Calculations on Ca4AlSi3 (space group P-1) with r2SCAN meta-GGA yield a bulk modulus K of 52 GPa.

With r2SCAN meta-GGA, we obtain for CsIr8Zn2Al4As2 (space group P4/mmm) a bulk modulus K of 96 GPa.

With r2SCAN meta-GGA, we obtain for NpB₆O₁₂ (space group R-3, no. 148) a bulk modulus K of 43 GPa.

With r2SCAN+rVV10, we obtain for RbHfON (space group R3m, no. 160) a bulk modulus K of 119 GPa.

With r2SCAN+U, we obtain for Ca7Mn8Si17O48 (space group P1) a bulk modulus K of 99 GPa.

With r2SCAN meta-GGA, we obtain for KBa₄Ca(BO₃)₃Te (space group I4/mcm, no. 140) a bulk modulus K of 54 GPa.

With r2SCAN+rVV10, we obtain for NiPd3Te4Se4 (space group P3m1) a bulk modulus K of 68 GPa.

Calculations on Ce₄Ni₃N₇ (space group Immm, no. 71) with r2SCAN+rVV10 yield a bulk modulus K of 206 GPa.

With r2SCAN+rVV10, we obtain for cubic perovskite CsCaH₃ a bulk modulus K of 26 GPa.

As measured, MnN (I4/mmm) has a bulk modulus of 173 GPa (powder, X-ray diffraction in a diamond anvil cell). Calculations on MnN (space group P4/mmm, no. 123) with r2SCAN meta-GGA yield a bulk modulus K of 189 GPa.

With r2SCAN meta-GGA, we obtain for LiTa2N3 (space group Pmmn) a bulk modulus K of 238 GPa.

Calculations on NaPtSc₆I₁₂ (space group R-3, no. 148) with r2SCAN+rVV10 yield a bulk modulus K of 23 GPa.